Computed values

Q: What does r2SCAN+D3(BJ) give for C6H14N4O4Te2 (space group P-1, #2) (pressurized to 1 GPa)?
A: The volume is 10.6 Å³/atom.

Task: estimate the DFT-r2SCAN result for CuAlGaTe4 (space group P222, #16).
Answer: volume 29.7 Å³/atom

Q: What does GFN1-xTB (tight binding) give for Ga7AlN8 (space group Cm) (at 8 GPa)?
A: The volume is 12.0 Å³/atom.

Q: What does Stillinger-Weber (force field) give for CdZnSSe (space group R3m, #160)?
A: The volume is 23.6 Å³/atom.

Q: What does DFT-HSE06 give for Pb3Ge3S2Se4 (space group P-3m1, #164)?
A: The volume is 24.8 Å³/atom.

Task: estimate the DFT-r2SCAN result for Lu3NiGa2Zn3 (space group P-62m, #189).
Answer: volume 18.1 Å³/atom

Q: What does DFT-r2SCAN give for Cu6V2S4TeSe3 (space group Cm, #8) (ε_biax = +0.5% in the (001) plane)?
A: The volume is 21.1 Å³/atom.

Task: estimate the PET-MAD-S 1.6 (machine-learned potential) result for Pt3AuSb8 (space group R-3, #148).
Answer: volume 23.6 Å³/atom

Q: What does PET-OMat-S (machine-learned potential) give for TiPd2Ag4 (space group C2/m) (-1% uniaxial strain along [010])?
A: The volume is 16.7 Å³/atom.

Q: What does DFT-PBEsol give for 9R-BaGeO3 (space group R-3m)?
A: The volume is 12.9 Å³/atom.

Q: What does DFT-PBEsol give for USnO4 (space group I41/amd, #141)?
A: The volume is 14.9 Å³/atom.

Q: What does SevenNet-0 (machine-learned potential) give for CaReF6 (space group R-3m, #166)?
A: The volume is 13.3 Å³/atom.

Task: estimate the LAK result for BaSrScNbO6 (space group R3, #146).
Answer: volume 14.1 Å³/atom

Q: What does DFT-PBEsol give for V2O5 (space group Pbam) (remark: doubtful: it relaxed to a cell whose proportions differ from the given one's by over 8%)?
A: The volume is 13.9 Å³/atom.
In experiments on V2O5 (Pmmn), the volume is 12.80 Å³/atom (292 K, diffraction).

Task: estimate the DFT-r2SCAN result for BaTi2O5 (space group C2/m, #12).
Answer: volume 12.8 Å³/atom
When it is measured, the volume is 12.68 Å³/atom (diffraction).

Task: estimate the DFT-PBEsol result for Hf3Sb4 (space group I4/mmm, #139).
Answer: volume 22.2 Å³/atom

Task: estimate the rMS-RPBEl result for BaTiH4 (space group R-3m, #166).
Answer: volume 12.0 Å³/atom

Task: estimate the MACE-MPA-0 (machine-learned potential) result for antiperovskite Cu4N (space group Pm-3m, #221).
Answer: volume 11.5 Å³/atom

Q: What does CHGNet 0.3.0 (machine-learned potential) give for PbMoF6 (space group P312) (-3% uniaxial strain along [0001])?
A: The volume is 17.9 Å³/atom.

Task: estimate the MACE-MPA-0 (machine-learned potential) result for MgCdZn2Se4 (space group I-42m).
Answer: volume 26.1 Å³/atom

Task: estimate the r2SCAN+rVV10 result for Re2SSeTe2 (space group P3m1, #156) (remark: doubtful).
Answer: volume 21.6 Å³/atom

Task: estimate the PET-OMAD-S (machine-learned potential) result for BaNiCl6 (space group R-3m, #166).
Answer: volume 23.3 Å³/atom

Q: What does MACE-MPA-0 (machine-learned potential) give for In2GaAlSb4 (space group Amm2)?
A: The volume is 32.8 Å³/atom.

Task: estimate the HISS result for VCu (space group P4/mmm).
Answer: volume 12.4 Å³/atom